Tb₃Co₃Ga in Cmcm was studied in DFT (PBE), where its lattice parameter a equals 4.125 Å, its cell length b equals 9.946 Å and its c-axis lattice parameter equals 12.93 Å. Measurements on it find a = 4.109, b = 10.07, c = 13.07 Å (on the paper's own axes).
Within DFT (PBE), Mg₃Zn₂Se₅ in I4/mmm (at 20 GPa) is found to have a lattice parameter a of 3.606 Å, a c-axis lattice parameter of 25.51 Å, a mass density of 5.991 g/cc, a mean nearest-neighbour (NN) spacing of 2.527 Å and a mean distance d_avg of the 6 nearest atoms from the Se site of 2.550 Å.
Within PBE+D3(BJ), BiSb3SeTe5 in Cm (+1.2% biaxial strain in the (100) plane) is found to have a lattice parameter a of 19.68 Å, a cell length b of 4.307 Å, a c-axis lattice parameter of 7.472 Å, a mass density of 6.824 g/cc, a mean nearest-neighbour (NN) spacing of 2.983 Å and a shortest Sb–neighbor distance in the first coordination shell of 2.823 Å.
TiZr₂NbSi₄ in Pmmm was studied in DFT (PBE), where its lattice parameter a equals 3.757 Å, its cell length b equals 4.660 Å, its c-axis lattice parameter equals 7.612 Å, its mass density equals 5.427 g/cc, its mean nearest-neighbour (NN) spacing equals 2.642 Å and its shortest Ti–neighbor distance in the first coordination shell equals 2.595 Å.
Within DFT (r2SCAN), Pt5PdGe2Si in Amm2 (+3% uniaxial strain along [010]) is found to have a lattice parameter a of 3.586 Å, a cell length b of 11.77 Å, a c-axis lattice parameter of 6.470 Å, a mass density of 15.26 g/cc, a mean nearest-neighbour (NN) spacing of 2.486 Å and a shortest Pt–neighbor distance in the first coordination shell of 2.446 Å.
Within rev-vdW-DF2, Mn₂P₂S₃Se₃ in Cm (biaxially strained by -0.5% in the (001) plane) is found to have a lattice parameter a of 6.134 Å, a cell length b of 10.63 Å, a c-axis lattice parameter of 6.890 Å, a mass density of 3.909 g/cc, a mean nearest-neighbour (NN) spacing of 2.200 Å and a shortest P–neighbor distance in the first coordination shell of 2.047 Å.
Within DFT (PBE), Sc4In3N7 in R-3m (R-3m order with 29% unlike pairs) is found to have a lattice parameter a of 3.265 Å, a c-axis lattice parameter of 55.40 Å, a mass density of 6.063 g/cc and a mean nearest-neighbour (NN) spacing of 2.285 Å.
Within PBE+U, Pb₂V₂O₇ in Imma is found to have a lattice parameter a of 7.239 Å, a cell length b of 10.24 Å and a c-axis lattice parameter of 7.642 Å.
Within DFT (LDA), Sr₂CaTi₃O₉ in Cmmm (-2% uniaxial deformation along [010]) is found to have a lattice parameter a of 5.476 Å, a cell length b of 15.98 Å, a c-axis lattice parameter of 3.860 Å, a mass density of 4.946 g/cc, a mean nearest-neighbour (NN) spacing of 2.058 Å and a shortest Ca–neighbor distance in the first coordination shell of 2.612 Å.
Ga₃AlO₆ in Cm (biaxially strained by +3% in the (001) plane) was studied in DFT (PBE), where its lattice parameter a equals 12.68 Å, its cell length b equals 3.131 Å, its c-axis lattice parameter equals 5.764 Å, its mass density equals 4.980 g/cc, its mean nearest-neighbour (NN) spacing equals 1.895 Å and its shortest O–neighbor distance in the first coordination shell equals 1.859 Å.
Within DFT (r2SCAN), RuV₂WO₁₀ in Pmn2₁ is found to have a lattice parameter a of 5.470 Å, a cell length b of 11.64 Å, a c-axis lattice parameter of 6.788 Å, a mass density of 4.201 g/cc, a mean nearest-neighbour (NN) spacing of 1.752 Å and a shortest Ru–neighbor distance in the first coordination shell of 1.762 Å.
Within DFT (PBE), Sc₄AlN₅ in R-3m is found to have a lattice parameter a of 3.142 Å, a c-axis lattice parameter of 38.32 Å, a mass density of 4.209 g/cc and a mean nearest-neighbour (NN) spacing of 2.209 Å.
Within DFT (PBEsol), CoPdSi2 in P21 is found to have a lattice parameter a of 4.589 Å, a cell length b of 4.610 Å, a c-axis lattice parameter of 4.603 Å, a mass density of 7.558 g/cc, a mean nearest-neighbour (NN) spacing of 2.378 Å and an interaxial angle β in the conventional cell of 91.82 °.
Within DFT (PBEsol), a sheet of W2MoS6 (+2.4% uniaxial strain in its plane, at right angles to a shortest lattice vector) is found to have a lattice parameter a of 3.128 Å, a cell length b of 16.72 Å, a mean nearest-neighbour (NN) spacing of 2.396 Å, a geometric thickness (center to center of the outermost atoms) of 3.113 Å, a shortest S–neighbor distance in the first coordination shell of 2.393 Å and a first-shell S bond distance (max.) of 2.420 Å.
Within DFT (PBEsol), TiW4 in Fmmm (-0.8% biaxial strain in the (001) plane) is found to have a lattice parameter a of 3.121 Å, a cell length b of 4.442 Å, a c-axis lattice parameter of 22.44 Å, a mass density of 16.73 g/cc, a mean nearest-neighbour (NN) spacing of 2.715 Å and a shortest W–neighbor distance in the first coordination shell of 2.715 Å.
Within DFT (PBE), GeSi₅N₈ in R-3m (at 6 GPa) is found to have a lattice parameter a of 5.523 Å, a c-axis lattice parameter of 13.60 Å, a mass density of 4.509 g/cc, a mean nearest-neighbour (NN) spacing of 1.814 Å, a shortest N–neighbor distance in the first coordination shell of 1.774 Å and a first-shell N bond distance (max.) of 1.953 Å.